Computed values

Hf3PtS3Se5 in P3m1 | PBE+D3(BJ) | cell volume per atom 22.5 A^3/atom
WC-type NbN, -1.5% biaxial strain in the (0001) plane | GGA-PBE | cell volume per atom 10.7 A^3/atom; vs lab value: unstrained NbN (P-6m2): volume 10.44 Å³/atom (diffraction)
Ce3ZrO8 in C2/m, -1.5% biaxial strain in the (100) plane | GGA-PBEsol | largest O–ligand distance in the first coordination shell 2.752 Å | strain perpendicular to the (100) plane 1.777 %
AlInGa2Sb4 in P-4m2, -0.5% biaxial strain in the (100) plane | GGA-PBE | calculated E_gap 0.00 eV
ZrSe2 in P-3m1, +2% uniaxial strain along [1-100] | GFN1-xTB (tight binding) (remark: doubtful: it relaxed to a cell whose proportions differ from the given one's by over 8%; without LO-TO splitting) | highest Γ-point phonon frequency 183 cm^-1
8H-SiC, -0.75% uniaxial strain along [11-20] | optB88-vdW | mh* (harmonic average over directions) 0.714 mₑ; vs lab value: unstrained SiC (phase not stated): hole mass 1 m_e (mean value)
Ge3N4 in P31c, at 4 GPa | GGA-PBEsol | cell volume per atom 12.2 A^3/atom
Li3SnC2 in Imm2, at 2 GPa | GGA-PBEsol (remark: doubtful: the gap is so narrow that the bands may be crossed or inverted) | calculated E_gap 0.02 eV
SnGeSi4N8 in Pm | PET-OMat-S (machine-learned potential) | softest optical mode frequency at q = 0 (negative if unstable) 98.90 cm^-1
Co4Fe2InGe in P4/nmm | WC | net magnetic moment μ 1.35 Bohr magnetons per atom
BaSrTi2O6 in Pm, +3% uniaxial strain along [100], other dimensions held | GGA-PBE | CBM effective mass 0.85 mₑ
GaAl3Sb2As2 in Pm | GW (G0W0 from PBEsol) | calculated minimum direct band gap 0.956 eV
Zr4Co7Ge6 in Im-3m, -1.5% uniaxial strain along [001] | GGA-PBE | cell volume per atom 14.3 A^3/atom
CdZn4S3Se2 in R3m | optB88-vdW | heat of formation -0.87 eV atom⁻¹
RuAl2 in Pmmn | GGA-PBE | D_calc 5.116 g/cm3 | average distance from each atom to its closest neighbor 2.537 Å | lattice parameter along the a axis 4.142 Å | lattice constant b 5.821 Å | lattice parameter c 4.175 Å | mean bond length between the Al site and its 3 nearest neighbours 2.538 Å; vs lab value: RuAl2 (Fddd): density 6.206 g/cm³ (X-ray)
InSc3O6 in Cm | RPBE | calculated minimum direct band gap 3.671 eV
Sr2RuMnO6 in I4/m | PBE+U | lattice parameter along the a axis 5.450 Å | lattice parameter c 8.376 Å
Pd2Ni2GeSi3 in Pm | MACE-MPA-0 (machine-learned potential) | softest optical mode frequency at q = 0 (negative if unstable) 93.99 cm^-1
Ni4SnSi in P-6m2 | revTPSS (remark: doubtful: it includes the strain energy of another functional's geometry) | heat of formation -0.33 eV atom⁻¹
SrAl2ZrO6 in Imm2 | PBE+U | CBM effective mass 1.28 mₑ
TaNbMo in P3m1 | r2SCAN+rVV10 | heat of formation -0.09 eV atom⁻¹
CaZn2N2 in P-3m1, on the lattice of SrZn2N2 | DFT-LDA (remark: doubtful: the gap is so narrow that the bands may be inverted) | mh* (harmonic average over directions) 0.122 mₑ
beta-Si3N4 in P63/m, started as P63 | non-SCC DFTB (tight binding) | ΔE (vs. I-43d phase) -18.68 meV atom⁻¹
α-quartz SiO2 in P3221, -2% biaxial strain in the (0001) plane | PET-OMAD-S+D3(BJ) (machine-learned potential) | strain energy per atom 2.623 meV atom⁻¹ | mean in-plane normal stress in the tension-positive convention -1.781 GPa